First-principles data

compound; symmetry; theory; cell volume per atom [A^3/atom]; experimental value
Pd₅LaSb₂; Immm; r2SCAN; 20.0; -
Pt₃Ca₅; I4/mcm; r2SCAN; 25.2; -
Au₂VNb₂; I4/mmm; r2SCAN; 16.8; -
Cr2Pt5Al; Pbam; r2SCAN; 14.7; -
RhFeCaC₂; I-4m2; r2SCAN; 13.0; -
CrMnGa; I4mm; r2SCAN; 14.3; -
In₃ZnSc₅; P6₃/mcm; r2SCAN; 22.3; -
Sr3Ca3SnS8; R-3m; r2SCAN+rVV10; 26.0; -
Hf3Ir2Sn3; P-62m; r2SCAN; 19.8; -
PtNi₁₄V; P4/mmm; r2SCAN; 11.0; -
KRbAsCl₆; P312; r2SCAN+rVV10; 32.7; -
Sr₅Si₃; I4/mcm; r2SCAN; 32.3; volume = 32.17 Å³/atom (298 K, diffraction)